Computed values

At the DFT (r2SCAN) level, Pd7ZnP2 in I4/mmm, no. 139 shows a r2SCAN square-wire resistivity ρ (w = 8 nm, T = 300 K, any SOC correction included) of 31.1 micro-ohm cm, a Drude relaxation time at room temperature (r2SCAN, with any spin-orbit correction) of 12.8 fs, an electrical resistivity due to phonon scattering at 77 K in the Ziman approximation, using r2SCAN with any correction for spin-orbit interaction of 3.11 micro-ohm cm, an ωp (r2SCAN + SOC correction, if any) of 4.70 eV, a r2SCAN phonon-limited temperature coefficient of resistivity α at room temperature with any correction for spin-orbit coupling of 0.359 % per K and a r2SCAN electrical resistivity anisotropy ratio (max/min, including any SOC correction) of 1.28. According to r2SCAN+rVV10, GeCl4 in P21/c has a V/N of 28.1 Å³ per atom. In experiments on GeCl4 (P21/c), the volume is 29.76 Å³/atom (193 K, diffraction).